DFT results

When CaCN2 (R-3m) is measured, the volume is 14.54 Å³/atom (diffraction). We ran PBEsol on CaCN2 [R-3m] and found that its volume is 14 Å³/atom.
We ran MACE-MPA-0 (machine-learned potential) on Ba4CaTe5 [R-3m] and found that its bulk modulus is 31 GPa.
When Ta2Se [P4/nmm] is calculated with optB88-vdW, the density of states within about 0.2 eV of the Fermi level is 0.678 states/eV per atom.
When rock-salt TiC [Fm-3m] (+2% uniaxial strain along [111]) is calculated with HSE06, the density of states within about 0.2 eV of the Fermi level is 0.102 states/eV per atom, the energy relative to the unstrained cell is 5.966 meV/atom and the uniaxial stress, positive in tension is 9.890 GPa.
We ran SevenNet-l3i5 (machine-learned potential) on ZnHfO3 [R3c] and found that its formation energy is -2.6 eV/atom.
We ran r2SCAN on CaGa2O4 [P21] and found that its mean distance from the Ca site to its first shell of neighbours is 2.496 Å.
We ran LDA on YZnGa [P63mc] (under 12 GPa) and found that its calculated band gap is 0.0 eV.
We ran AM05 on CsAuZnSe2 [Cmme] (shear strain of +1.12% between the [001] and [100] directions) and found that its energy relative to the unstrained cell is 0.152 meV/atom and its shear stress is 0.143 GPa.
We ran PBEsol on MgBe2Se3 [Cc] and found that its mean electron effective mass is 0.38 m_e.
As measured, ScPO4 (I41/amd) has a band gap of 7.2 eV. When ScPO4 [P2/c] is calculated with LDA, the calculated band gap is 3.3 eV.
We ran EAM (force field) on TaMo5 [P-3m1] and found that its bulk modulus is 258 GPa.
We ran DD-r²SCANH on Cs2AuCuSe2 [C2/m] and found that its calculated smallest direct gap is 3.247 eV.
Experiment gives unstrained Mg2SiO4 (forsterite) a refractive index of 1.67 (at 589 nm, single value for birefringent crystal). Experiment gives unstrained Mg2SiO4 (forsterite, Pnma) a size of the birefringence of 0.035 (at 589 nm). We ran r²SCAN+D3(BJ)-ATM on Mg2SiO4 [P-3m1] (+3% biaxial strain parallel to (0001), zero out-of-plane strain) and found that its lowest optical phonon at the zone centre (negative if imaginary) is 161.2 cm⁻¹, its mean electronic relative permittivity is 2.696, its long-wavelength refractive index (mean over directions) is 1.642 and its birefringence (extraordinary less ordinary index) is 0.017.
When Sr3AsFBr2 [P4/mmm] is calculated with LDA, the mean electronic relative permittivity is 4.639 and the long-wavelength refractive index (mean over directions) is 2.154.
We ran r²SCAN+SOC on Ga3AsSb2 [P3m1] (under 8 GPa) and found that its density of states within about 0.2 eV of the Fermi level is 0.011 states/eV per atom.
When PdIrGe [P63mc] is calculated with HSE06, the calculated band gap is 0.0 eV.
When LiLa2CuO2S2 [P-4m2] is calculated with r²SCAN+D4, the formation energy is -2.6 eV/atom.
We ran r2SCAN on YCo3B2 [P6/mmm] (under 5 GPa) and found that its lowest optical phonon at the zone centre (negative if imaginary) is 174.0 cm⁻¹.
When MgLu3O [Pm-3m] is calculated with SCAN+rVV10, the density of states within about 0.2 eV of the Fermi level is 0.478 states/eV per atom.
When Ti2AgPdGa2 [P-6m2] is calculated with SCAN, the formation energy is -0.5 eV/atom.
We ran optB86b-vdW+SOC on RuCuAl [P4/nmm] and found that its density of states within about 0.2 eV of the Fermi level is 0.732 states/eV per atom.
When MgY2Ag [P4/mmm] is calculated with HSE06, the calculated band gap is 0.0 eV.
When In8SnPb [C2/m] (-0.8% biaxial strain in the (010) plane) is calculated with PBEsol, the volume is 26 Å³/atom.
When PbZn3SeTe3 [Pmm2] is calculated with r²SCAN+rVV10, the mean electron effective mass is 0.25 m_e.